{"formula": "GeSi2C2Sn", "sg": "Cm", "case": "uniaxially strained by +0.5% along [010]", "xc": "PET-OMAD-S (machine-learned potential)", "cell volume per atom [Å³ per atom]": 15.0}
{"formula": "4H-zinc selenide", "sg": "P6_3mc", "xc": "SevenNet-l3i5+D3(BJ) (machine-learned potential)", "cell volume per atom [Å³ per atom]": 22.8, "measured": "ZnSe (F-43m): volume = 22.76 Å³/atom (diffraction)"}
{"formula": "wurtzite beryllium selenide", "sg": "P6_3mc", "case": "+3% (0001) biaxial strain", "xc": "MACE-MPA-0 (machine-learned potential)", "cell volume per atom [Å³ per atom]": 18.7}
{"formula": "Ga3PAs2", "sg": "Cm", "case": "Cm-type order, 44% pairs of dissimilar atoms", "xc": "DFT-PBEsol", "cell volume per atom [Å³ per atom]": 21.8}